Simulation summary

* In2GaAlN4 (space group P-42m): PET-OMat-S (machine-learned potential) volume 13.5 Å^3/atom
* LaPbSbO6 (space group P312), at a pressure of 10 GPa: BLYP volume 14.6 Å^3/atom
* YInAl2N4 (space group I-4): B3PW91 theoretical energy gap 3.37 eV
* Sr2IrNiO6 (space group I4/m): r2SCAN largest single-site spin moment (m_max) 1.773 Bohr magnetons
* Mg4ZnHgO6 (space group C2/m): PBEsol (remark: doubtful: the cell and its end members may not have kept one structure) E_mix (ref. Mg5HgO6 and Zn5HgO6, both C2/m) -4.423 meV per atom
* Pb3CdS2Se2 (space group R3m): HSE06 a 4.202 Å, length of lattice vector c 41.19 Å, crystal density 7.561 g cm⁻³, average nearest-neighbor distance 2.938 Å, shortest Pb–neighbor distance in the first coordination shell 2.966 Å, longest Pb–X distance (X = first-shell neighbor) 3.059 Å
* Ti3Ag5 (space group Amm2): HSE12 theoretical energy gap 0.00 eV
* ordered In0.5Al0.5Sb (space group Pmmn): HSE06 (remark: doubtful: it relaxed to a cell whose proportions differ from the given one's by over 8%) theoretical energy gap 0.00 eV
* Ga2At3 (space group I41/amd), +1.5% biaxial strain in the (110) plane: HSE06 (remark: doubtful) average DOS within approximately ±0.2 eV of the Fermi level 0.102 states/eV per atom
* TiTaC (space group I41md): PBEsol volume 13.2 Å^3/atom
* monoclinic gallium sesquioxide: r2SCAN Tr(κL)/3 at 300 K 18.19 W m⁻¹ K⁻¹, lattice thermal conductivity (κxx + κyy + κzz)/3 at 300 K with one isotope per element 18.38 W m⁻¹ K⁻¹; vs measured: thermal conductivity 0.2 W/(cm K), or 20 W/(m K) (β)
* lead monotelluride (PbTe) (space group P63/mmc), +0.8% uniaxial deformation along [11-20]: HSE06 (remark: without LO-TO splitting) highest-frequency Γ mode without LO–TO splitting 107 cm^-1; vs measured: unstrained PbTe (rocksalt, Fm-3m): highest zone-centre phonon 31.46 cm⁻¹ (296 K, inelastic neutron scattering)
* ZnCo2In (space group P4/mmm): HSEsol aggregate shear-wave velocity VS 3.180 km/s, Debye temperature from elastic wave velocities 451.5 K
* L10 titanium monoaluminide: BEEF-vdW average DOS within approximately ±0.2 eV of the Fermi level 0.933 states/eV per atom, Fermi-surface average of vF 3.562 10⁵ m/s
* Li2SiSe3 (space group Cc), lattice parameters set to Li2SiS3 values: DD-r2SCANH+SOC theoretical energy gap 3.68 eV
* TlMgScI2Br4 (space group C2): MS2 (remark: doubtful: it includes the strain energy of another functional's geometry) formation energy from the elements -1.47 eV per atom
* Mo4InGeC2 (space group P-6m2): LDA average DOS within approximately ±0.2 eV of the Fermi level 0.506 states/eV per atom
* Ta2S5 (space group C2/c): HLE16 direction-averaged hole mass mh (harmonic mean) 0.604 m0
* GaSeI (space group C2/m): r2SCAN+D3(BJ) direction-averaged hole mass mh (harmonic mean) 0.623 m0
* marcasite-type FeSe2 (space group Pnnm), +1% biaxial strain in the (010) plane: PBEsol minimum optical phonon frequency ω_min at the Γ point (imaginary modes negative) 147.8 cm^-1, Tr(κL)/3 at 300 K 26.56 W m⁻¹ K⁻¹, lattice thermal conductivity (κxx + κyy + κzz)/3 at 300 K with one isotope per element 31.38 W m⁻¹ K⁻¹; vs measured: unstrained FeSe2 (Pnnm): thermal conductivity 7.96 W/(m K) (polycrystal, 99.7% dense, 300 K, less the electrons' part, laser flash)
* Ba2InO3F (space group P4/nmm), +2% biaxial strain in the (001) plane, other dimensions held: r2SCAN static dielectric constant 26.9
* RbTaOI2Br2 (space group C2): SevenNet-l3i5+D3(BJ) (machine-learned potential) formation energy from the elements -1.60 eV per atom
* CrReFeAl (space group Pmmm): AM05 (remark: doubtful: it includes the strain energy of another functional's geometry) E_mix (ref. Cr2FeAl and Re2FeAl, both Pmmm) -8.862 meV per atom
* InGa2AlP4 (space group I-42m): rVV10 minimum optical phonon frequency ω_min at the Γ point (imaginary modes negative) 88.08 cm^-1
* In2Ga2S3Se (space group P3m1): rVV10 bulk modulus K 32 GPa
* Li2BaSbP (space group I4mm): PBEsol volume 22.7 Å^3/atom
* Mg4Cd2TeSe5 (space group P1): r2SCAN volume 28.2 Å^3/atom
* HfSeH2 (space group Pmn21): PET-OMAD-S (machine-learned potential) G_VRH 69.05 GPa, polycrystalline Young's modulus (Hill) 170.5 GPa, Poisson's ratio νH in the Hill approximation 0.234, longitudinal wave velocity of the polycrystalline aggregate 4.611 km/s, aggregate shear-wave velocity VS 2.716 km/s, Debye temperature from elastic wave velocities 396.9 K
* TaZr2Mn (space group Immm): TM formation energy from the elements 0.11 eV per atom
* Ca5SeS3Te (space group Cm), lattice parameters set to Sr5SeS3Te values: r2SCAN theoretical energy gap 2.75 eV
* Ga5AlP2As4 (space group R3): DD-RSH-CAM theoretical energy gap 1.75 eV
* VNb2C2 (space group R-3m): PBEsol+DMFT largest long-lived d-shell local moment in the paramagnetic state 0.065 Bohr magnetons, largest instantaneous d-shell moment m_inst 1.751 Bohr magnetons, m*/m_band 1.120